[MACE-MPA-0+D3(BJ) (machine-learned potential)] potassium bismuth disulfide (KBiS2) in R-3m, No. 166: bulk modulus = 40 GPa
[PBEsol] elemental tin (Sn) in P6/mmm, No. 191: bulk modulus = 56 GPa; vs measured: Sn (β, I41/amd): bulk modulus 55.081 GPa (isothermal)
[PET-OMat-S (machine-learned potential)] SnGeSi14 in P-4m2: bulk modulus = 80 GPa
[PBEsol] SrSi2-type barium silicide: bulk modulus = 58 GPa; vs measured: BaSi2 (Pnma): bulk modulus 27.94 GPa (powder, high-pressure X-ray diffraction)